Ba2Lu2Ag2SeS5 [#8] / r2SCAN meta-GGA / volume per atom 25 A^3/atom
ordered HgS0.5Te0.5 [#115], +2% biaxial strain in the (001) plane / DFT-LDA / volume per atom 29 A^3/atom
ScAgSSe [#160] / r2SCAN-L / volume per atom 22 A^3/atom
Pt5AuIn2 [I4/mmm] / r2SCAN+SOC / volume per atom 16 A^3/atom
Mn2SnS4 [#65] / AM05 / magnetization M 0.0 μB/atom
AlN [#216], +2% biaxial strain in the (001) plane, other dimensions held / DFT-LDA / calculated direct gap Eg,dir 4.049 eV; vs observed: AlN (F-43m): smallest direct gap = 5.93 eV (film, spectroscopic ellipsometry)
KNaS [P4/nmm] / MACE-MPA-0 (machine-learned potential) / volume per atom 26 A^3/atom
Mg2SnGeN4 [#82] / AK13 / relative permittivity εr (electronic contribution, averaged over directions) 4.781 / static refractive index n(0) averaged over directions 2.187 / double refraction (ne − no) 0.104
ordered Si0.5Sn0.5 [#156], -1.2% biaxial strain in the (10-10) plane / DFT (PBEsol) / volume per atom 26 A^3/atom
NiIn2 [#123] / DFT (PBEsol) (remark: without LO-TO splitting) / highest optical phonon frequency at Γ 217 cm-1
SnGe4C [I-4m2], -0.75% biaxial strain in the (001) plane / MS2 (remark: doubtful: the average over energy may be far from the value at the Fermi level itself, and can even change the other way) / density of states N(E) averaged over approximately EF ± 0.2 eV 0.186 states/eV per atom
TaZrCN [#186] / HSE06 hybrid DFT / volume per atom 12 A^3/atom
Pd2Ge [#139] / DFT (PBEsol) / volume per atom 16 A^3/atom
Mo2RuIr5Al4 [#139], -0.8% uniaxial strain along [100] / r2SCAN meta-GGA / lattice parameter c 19.90 Å / volumetric mass density 13.71 g cm⁻³ / mean NN distance 2.584 Å / smallest first-neighbour distance of aluminum 2.532 Å / distance from Al to its farthest first-shell neighbor 3.040 Å / mean transverse strain ε_trans 0.240 %
InGa5P3Sb3 [#156], -3% biaxial strain in the (11-20) plane / PET-MAD-S 1.6 (machine-learned potential) (remark: without LO-TO splitting) / highest optical phonon frequency at Γ 384 cm-1
γ-GaSe [#160], +2.4% uniaxial strain along [1-100], other dimensions held / HSE06+D3 / calculated direct gap Eg,dir 1.625 eV; vs observed: unstrained GaSe (R3m): band gap = 2.1 eV (Photoluminescence)
BaGeSb [#187], on the lattice of BaGeAs / DFT (PBEsol) / density of states N(E) averaged over approximately EF ± 0.2 eV 0.521 states/eV per atom / direction-averaged ωp 5.186 eV / Drude plasma frequency for light polarized in the basal plane 5.685 eV / intraband plasma frequency ωp (E ∥ c) 4.005 eV / direction-averaged ρλ 14.27 10⁻¹⁶ Ω m² / in-plane ρ0 × λ (⊥ c) 12.60 10⁻¹⁶ Ω m²
Ag5Pt [#65] / r2SCAN meta-GGA (remark: without LO-TO splitting) / highest optical phonon frequency at Γ 172 cm-1
Y4GaSi3 [Cm] / r2SCAN meta-GGA / volumetric mass density 4.751 g cm⁻³ / mean NN distance 2.742 Å / unit-cell parameter a 8.607 Å / lattice constant b 7.785 Å / lattice parameter c 5.735 Å / angle between the a and c axes of the conventional cell 112.0 deg
Li2GeSSe2 [#44] / HSEsol / calculated energy gap 1.2 eV
B8P3As4Sb [#6] / r2SCAN meta-GGA (remark: without LO-TO splitting) / highest optical phonon frequency at Γ 800 cm-1
KSnClI2 [#11] / rVV10 / volume per atom 36 A^3/atom
ZrAgZn [#187] / HISS / calculated energy gap 0.0 eV
Zr2AgCd [#123], on the lattice of Zr2AgZn / DFT (PBEsol) (remark: without LO-TO splitting) / highest optical phonon frequency at Γ 204 cm-1
TiRu5Al4 [#123] / revTPSS / enthalpy of formation -0.7 eV atom⁻¹
Ba3Sr3P3ICl2 [Cm], -3.6% biaxial strain in the (001) plane, other dimensions held / DFT (PBEsol) / calculated direct gap Eg,dir 1.010 eV
Zn3Al2S5Se [#146] / EV93 / conduction-band effective mass 0.26 mₑ
LiBiS2 [R-3m], +0.75% biaxial strain in the (0001) plane / DFT (PBEsol) / calculated energy gap 1.2 eV
ordered Sr0.75Ca0.25S [#123] / PBEsol+D3 / enthalpy of formation -2.4 eV atom⁻¹
ZrAuZn4 [#191], +0.8% biaxial strain in the (11-20) plane / PET-MAD-S 1.6 (machine-learned potential) / volume per atom 16 A^3/atom
CoZrF6 [#148] / HSE06 hybrid DFT / magnetization M 0.4 μB/atom
La2FeCoO6 [#148] / optB86b-vdW (remark: doubtful: it includes the strain energy of another functional's geometry) / enthalpy of formation -2.6 eV atom⁻¹